First-principles data

At the harmonic phonons (r2SCAN+U, with PBEsol+U's Born charges) level, Li3CoF5 [P3] shows a lowest q = 0 optical phonon wavenumber at the r2SCAN+U level (negative for an unstable mode) of 90 cm^-1, a r2SCAN+U maximum zone-center phonon frequency without the nonanalytic correction of 617 cm^-1, a r2SCAN+U frequency of the lowest cell-doubling zone-boundary phonon (imaginary modes listed as negative) of 47 cm^-1, a largest imaginary phonon frequency (r2SCAN+U, reported as negative, 0 if none) of 0 cm^-1, a maximum phonon frequency (r2SCAN+U) of 637 cm^-1 and a r²SCAN+U mean phonon frequency ⟨ω⟩ of 303 cm^-1.

At the harmonic phonons (r2SCAN+U, with PBEsol+U's Born charges) level, VLiPO4 [Pnma] shows a lowest q = 0 optical phonon wavenumber at the r2SCAN+U level (negative for an unstable mode) of 115 cm^-1, a r2SCAN+U maximum zone-center phonon frequency without the nonanalytic correction of 1143 cm^-1, a r2SCAN+U frequency of the lowest cell-doubling zone-boundary phonon (imaginary modes listed as negative) of 65 cm^-1, a largest imaginary phonon frequency (r2SCAN+U, reported as negative, 0 if none) of 0 cm^-1, a maximum phonon frequency (r2SCAN+U) of 1170 cm^-1 and a r²SCAN+U mean phonon frequency ⟨ω⟩ of 470 cm^-1.

At the harmonic phonons (r2SCAN+U, with PBE+U+D3's Born charges) level, BeMnF4 [I-42m] shows a lowest q = 0 optical phonon wavenumber at the r2SCAN+U level (negative for an unstable mode) of 159 cm^-1, a r2SCAN+U maximum zone-center phonon frequency without the nonanalytic correction of 804 cm^-1, a r2SCAN+U frequency of the lowest cell-doubling zone-boundary phonon (imaginary modes listed as negative) of 34 cm^-1, a largest imaginary phonon frequency (r2SCAN+U, reported as negative, 0 if none) of 0 cm^-1, a maximum phonon frequency (r2SCAN+U) of 923 cm^-1 and a r²SCAN+U mean phonon frequency ⟨ω⟩ of 358 cm^-1.

At the harmonic phonons (r2SCAN+U, with PBE+U's Born charges) level, perovskite potassium nickel trifluoride [Pm-3m] shows a lowest q = 0 optical phonon wavenumber at the r2SCAN+U level (negative for an unstable mode) of 139 cm^-1, a r2SCAN+U maximum zone-center phonon frequency without the nonanalytic correction of 446 cm^-1, a r2SCAN+U frequency of the lowest cell-doubling zone-boundary phonon (imaginary modes listed as negative) of 79 cm^-1, a largest imaginary phonon frequency (r2SCAN+U, reported as negative, 0 if none) of 0 cm^-1, a maximum phonon frequency (r2SCAN+U) of 542 cm^-1 and a r²SCAN+U mean phonon frequency ⟨ω⟩ of 236 cm^-1. In the lab, it shows a highest zone-centre phonon of 446 cm⁻¹ (cubic perovskite, infrared-active stretching mode, infrared spectroscopy).

At the r2SCAN+U, harmonic level, the lithium nickel oxide Li2NiO3 [C2/m] shows a lowest q = 0 optical phonon wavenumber at the r2SCAN+U level (negative for an unstable mode) of 218 cm^-1, a r2SCAN+U maximum zone-center phonon frequency without the nonanalytic correction of 651 cm^-1, a r2SCAN+U frequency of the lowest cell-doubling zone-boundary phonon (imaginary modes listed as negative) of 96 cm^-1, a largest imaginary phonon frequency (r2SCAN+U, reported as negative, 0 if none) of 0 cm^-1, a maximum phonon frequency (r2SCAN+U) of 697 cm^-1 and a r²SCAN+U mean phonon frequency ⟨ω⟩ of 430 cm^-1.

According to r2SCAN+U, harmonic, lithium metatitanate [C2/c] has a lowest q = 0 optical phonon wavenumber at the r2SCAN+U level (negative for an unstable mode) of 102 cm^-1, a r2SCAN+U maximum zone-center phonon frequency without the nonanalytic correction of 722 cm^-1, a r2SCAN+U frequency of the lowest cell-doubling zone-boundary phonon (imaginary modes listed as negative) of 66 cm^-1, a largest imaginary phonon frequency (r2SCAN+U, reported as negative, 0 if none) of 0 cm^-1, a maximum phonon frequency (r2SCAN+U) of 807 cm^-1 and a r²SCAN+U mean phonon frequency ⟨ω⟩ of 395 cm^-1.

At the harmonic phonons (r2SCAN+U, with PBEsol+U's Born charges) level, ferrous fluoride [Pbca] shows a lowest q = 0 optical phonon wavenumber at the r2SCAN+U level (negative for an unstable mode) of 82 cm^-1, a r2SCAN+U maximum zone-center phonon frequency without the nonanalytic correction of 517 cm^-1, a r2SCAN+U frequency of the lowest cell-doubling zone-boundary phonon (imaginary modes listed as negative) of 45 cm^-1, a largest imaginary phonon frequency (r2SCAN+U, reported as negative, 0 if none) of 0 cm^-1, a maximum phonon frequency (r2SCAN+U) of 519 cm^-1 and a r²SCAN+U mean phonon frequency ⟨ω⟩ of 256 cm^-1. In the lab, FeF2 (P42/mnm) shows a highest zone-centre phonon of 496 cm⁻¹ (polarized Raman scattering at room temperature).

At the harmonic phonons (r2SCAN+U, with PBEsol+U's Born charges) level, LiNi2FeO4 [I4/mmm] shows a lowest q = 0 optical phonon wavenumber at the r2SCAN+U level (negative for an unstable mode) of 167 cm^-1, a r2SCAN+U maximum zone-center phonon frequency without the nonanalytic correction of 512 cm^-1, a r2SCAN+U frequency of the lowest cell-doubling zone-boundary phonon (imaginary modes listed as negative) of 130 cm^-1, a largest imaginary phonon frequency (r2SCAN+U, reported as negative, 0 if none) of 0 cm^-1, a maximum phonon frequency (r2SCAN+U) of 605 cm^-1 and a r²SCAN+U mean phonon frequency ⟨ω⟩ of 344 cm^-1.

According to harmonic phonons (r2SCAN+U, with PBEsol+U's Born charges), Li9Cr2F15 [C2/m] has a lowest q = 0 optical phonon wavenumber at the r2SCAN+U level (negative for an unstable mode) of -56 cm^-1, a r2SCAN+U maximum zone-center phonon frequency without the nonanalytic correction of 655 cm^-1, a r2SCAN+U frequency of the lowest cell-doubling zone-boundary phonon (imaginary modes listed as negative) of -49 cm^-1, a largest imaginary phonon frequency (r2SCAN+U, reported as negative, 0 if none) of -56 cm^-1 and a maximum phonon frequency (r2SCAN+U) of 669 cm^-1.

According to harmonic phonons (r2SCAN+U, with PBEsol+U's Born charges), rock-salt cobalt monoxide has a lowest q = 0 optical phonon wavenumber at the r2SCAN+U level (negative for an unstable mode) of 306 cm^-1, a r2SCAN+U maximum zone-center phonon frequency without the nonanalytic correction of 371 cm^-1, a r2SCAN+U frequency of the lowest cell-doubling zone-boundary phonon (imaginary modes listed as negative) of 150 cm^-1, a largest imaginary phonon frequency (r2SCAN+U, reported as negative, 0 if none) of 0 cm^-1, a maximum phonon frequency (r2SCAN+U) of 552 cm^-1 and a r²SCAN+U mean phonon frequency ⟨ω⟩ of 296 cm^-1. Experiment gives it a highest zone-centre phonon of 335.7 cm⁻¹ (rocksalt, paramagnetic, single crystal, 295 K, infrared reflectivity).